[PBE] LiTi2Ni3Sb3 (I-4m2): E_form = -0.58 eV/atom
[PBE] orthorhombic Y2Ta7Ir3B8 (#47): E_form = -0.76 eV/atom
[r2SCAN] LaCoRu2B2 (Cmmm): E_form = -0.40 eV/atom
[r2SCAN] hexagonal LiBeAlO3 (#186): E_form = -2.95 eV/atom
[r2SCAN+U] hexagonal NaPt2CrO6 (#193): E_form = -1.32 eV/atom
[r2SCAN+D4] triclinic C3H7O3Br (#1): E_form = -0.47 eV/atom
[r2SCAN] zincblende gallium nitride: E_form = -0.65 eV/atom [experimental value: GaN (P63mc): formation enthalpy = -160 kJ/mol (298 K, thermochemical tables)]
[r2SCAN+rVV10] monoclinic Cs2AgAuCl6 (#15): E_form = -1.29 eV/atom
[r2SCAN] orthorhombic MgFeGa2 (#62): E_form = -0.05 eV/atom
[PBE] trigonal EuMg2Bi2 (#164): E_form = -0.58 eV/atom
[PBE] Li3CuS2 (Ibam): E_form = -1.06 eV/atom
[r2SCAN+U] triclinic Fe3V3O10 (#2): E_form = -2.10 eV/atom
[PBE] hexagonal CaNi2Zn3 (#191): E_form = -0.30 eV/atom
[r2SCAN] cubic LiMnIrSb (#216): E_form = -0.45 eV/atom
[PBEsol] cubic Li17Mg12 (#217): E_form = -0.01 eV/atom
[r2SCAN+U] MoP2O8 (C2): E_form = -2.18 eV/atom
[r2SCAN] cubic Nb4C3 (#221): E_form = -0.50 eV/atom
[r2SCAN+D4] chalcopyrite lithium gallium telluride: E_form = -0.73 eV/atom
[r2SCAN] hexagonal LuAgAl (#189): E_form = -0.36 eV/atom
[r2SCAN+rVV10] wulfenite (lead molybdate): E_form = -2.00 eV/atom [experimental value: formation enthalpy = -1051.9 kJ/mol, or -1.817 eV/atom (wulfenite, 298.15 K)]
[r2SCAN+rVV10] tetragonal NbBO4 (#88): E_form = -2.68 eV/atom
[PBE] rock-salt LiBr (Fm-3m): E_form = -1.55 eV/atom [experimental value: formation enthalpy = -350.2 kJ/mol, or -1.815 eV/atom (298 K, thermochemical tables)]
[r2SCAN] rhombohedral Sr4FeOS4 (#166): E_form = -2.18 eV/atom
[PBE] cubic CeScCo4 (#216): E_form = -0.25 eV/atom